WC gives stishovite (silica) a formation energy of -2.85 eV/atom. When SiO2 (P42/mnm) is measured, the formation enthalpy is -874.4 kJ/mol, or -3.0207 eV/atom (stishovite, 298 K). PW91 predicts that InScO₃ (space group R3c) has a formation energy of -2.58 eV/atom. r²SCAN gives Hf2SSe3 (space group P-3m1) (P-3m1 order with 25% unlike pairs) (remark: doubtful: it includes the strain energy of another functional's geometry) a formation energy of -1.61 eV/atom. PET-MAD-S 1.6 (machine-learned potential) gives K₂GeBr₆ (space group P4/mnc) a formation energy of -1.35 eV/atom. LDA predicts that HfSSe (space group P3m1) (remark: doubtful: it includes the strain energy of another functional's geometry) has a formation energy of -1.51 eV/atom. PBEsol predicts that Hf3NbC4 (space group Pm-3m) has a formation energy of -0.95 eV/atom. LDA predicts that Cu₅Ca (space group P6/mmm) has a formation energy of -0.09 eV/atom. PBE+U gives V₂CrCa₂O₉ (space group P2₁) a formation energy of -2.63 eV/atom. PET-OMAD-S (machine-learned potential) gives GaB₂N₃ (space group Imm2) a formation energy of -0.91 eV/atom. PBEsol gives CuBaP (space group P6₃/mmc) a formation energy of -0.77 eV/atom. PBE+D3(BJ) predicts that HgSiN2 (space group P-6m2) has a formation energy of 1.18 eV/atom. LDA gives PbVSSe₃ (space group P3m1) (remark: doubtful: it includes the strain energy of another functional's geometry) a formation energy of -0.27 eV/atom. PBEsol gives Ni₆Ir₂GeSi₃ (space group Pm) a formation energy of -0.53 eV/atom. MS2 gives Ti₂Hf₂CN (space group Pm) (remark: doubtful: it includes the strain energy of another functional's geometry) a formation energy of -0.98 eV/atom. LDA predicts that AuInNCl (space group R3m) (remark: doubtful: it includes the strain energy of another functional's geometry) has a formation energy of 0.17 eV/atom. PBEsol predicts that In3Ga2AlN6 (space group Cm) has a formation energy of -0.38 eV/atom. r²SCAN predicts that Al₁₂Nb₃Sc (space group P4mm) has a formation energy of -0.42 eV/atom. r2SCAN+D3(BJ) predicts that RbCsF₂ (space group R3̄m) has a formation energy of -2.90 eV/atom. PBEsol predicts that copper antimony ditelluride (space group P3m1) has a formation energy of 0.13 eV/atom. PBEsol gives SbB₃O₆ (space group C2) a formation energy of -2.23 eV/atom. r²SCAN gives CoFeB₂ (space group Amm2) (remark: doubtful: it includes the strain energy of another functional's geometry) a formation energy of -0.24 eV/atom. PBE predicts that TiCoLa₂O₆ (space group Fm3̄m) (remark: not the ground state) has a formation energy of -2.74 eV/atom. PBEsol+D3(BJ) predicts that Al₂PAs (space group Pmn2₁) has a formation energy of -0.43 eV/atom. WC gives hafnium silicate (space group R3̄m) (remark: doubtful: it includes the strain energy of another functional's geometry) a formation energy of -2.89 eV/atom. Experiment gives HfSiO4 (I41/amd) a formation enthalpy of -2050 kJ/mol (powder, 298 K, drop solution calorimetry).